{"formula": "Bi2 In3 La1", "sg": "C2/c, #15", "xc": "DFT-HSE06", "calculated band-gap energy [eV]": 0.0}
{"formula": "Br1 Cl3 Na4", "sg": "Pm-3m, #221", "xc": "DFT (LDA)", "calculated band-gap energy [eV]": 4.7}
{"formula": "RbKCdO2", "sg": "I4mm", "case": "(110) surface, 8.5 Å film", "xc": "DFT-HSE06", "calculated band-gap energy [eV]": 3.1}
{"formula": "Ag4 Cu1", "sg": "I4/m, #87", "case": "(101) slab, 10.0 Å thin film", "xc": "DFT-HSE06", "calculated band-gap energy [eV]": 0.0}
{"formula": "Pd2 Zn5", "case": "(100)-oriented film, approx. thickness 13 Å, Li instead of the outermost Zn", "xc": "DFT-r2SCAN", "calculated band-gap energy [eV]": 0.0}
{"formula": "Cu2 Ge1 Hg1 S1 Se3", "sg": "Cm, #8", "case": "(010) slab, 8.0 Å thin film", "xc": "HSE12s", "calculated band-gap energy [eV]": 2.0}
{"formula": "roterbärite (CuPdBiSe3)", "xc": "HSE12", "calculated band-gap energy [eV]": 1.4}
{"formula": "Sc2Cu2In", "sg": "P4/mbm", "xc": "DFT-HSE06", "calculated band-gap energy [eV]": 0.0}
{"formula": "Nb3 Ti3 Zr1", "sg": "P21/m, #11", "case": "(100) slab, 13.3 Å thin film", "xc": "DFT-HSE06", "calculated band-gap energy [eV]": 0.0}
{"formula": "Se8 Ta1 Zr3", "sg": "R-3m, #166", "xc": "HISS", "calculated band-gap energy [eV]": 0.0}
{"formula": "Po1 Zr1", "sg": "P63/mmc, #194", "xc": "BLYP", "calculated band-gap energy [eV]": 0.0}
{"formula": "Cr1 Nb1 Te5", "sg": "P21/m, #11", "case": "(100) slab, 8.8 Å thin film", "xc": "PBEsol+DMFT", "calculated band-gap energy [eV]": 0.0}
{"formula": "Ir1 La1 Sn3", "sg": "I4mm, #107", "case": "(100) slab, 11.9 Å thin film", "xc": "HSE12s", "calculated band-gap energy [eV]": 0.0}
{"formula": "bcc vanadium", "case": "(111) slab, 12.0 Å thin film", "xc": "HSE12", "calculated band-gap energy [eV]": 0.0, "measured": "bulk V (Im-3m): band gap 0 eV (a metal, no gap)"}
{"formula": "Ga5 In1 Se3 Te3", "sg": "Cm, #8", "case": "ultrathin sheet, 2 layers thick", "xc": "HSE06+D3", "calculated band-gap energy [eV]": 2.2}
{"formula": "As2 Fe4 Y1", "sg": "P42/mnm, #136", "case": "(100) slab, 7.1 Å thin film", "xc": "DFT-HSE06", "calculated band-gap energy [eV]": 0.0}
{"formula": "Ba1 Si1 Sr1", "sg": "F-43m, #216", "case": "(110) slab, 5.5 Å thin film", "xc": "DFT-HSE06", "calculated band-gap energy [eV]": 0.5}
{"formula": "Ba2Ca2MnCoN4", "sg": "Cm", "xc": "DFT-PBEsol", "calculated band-gap energy [eV]": 0.0}
{"formula": "Sr4Mg5La", "sg": "P4/mmm", "case": "(110) surface, 11.5 Å film", "xc": "HSE12s", "calculated band-gap energy [eV]": 0.0}
{"formula": "Pd1 Sc2 Si2", "sg": "P4/mbm, #127", "xc": "DFT (LDA)", "calculated band-gap energy [eV]": 0.0}
{"formula": "Rh2 Sc1 Te2 Y1", "sg": "P-4m2, #115", "xc": "HSEsol", "calculated band-gap energy [eV]": 1.0}
{"formula": "Pd3AgZn", "sg": "C2/m", "case": "(001) surface, 14.1 Å film", "xc": "DFT-PBEsol", "calculated band-gap energy [eV]": 0.0}
{"formula": "Bi1 La3 N1 P1", "sg": "P21/m, #11", "case": "(010) slab, 6.5 Å thin film", "xc": "optPBE-vdW", "calculated band-gap energy [eV]": 0.0}
{"formula": "Fe3 Pd1 Pt2", "case": "(101)-oriented film, t_film ≈ 10 Å, surface ∥ parent {301}_tet", "xc": "DFT-r2SCAN", "calculated band-gap energy [eV]": 0.0}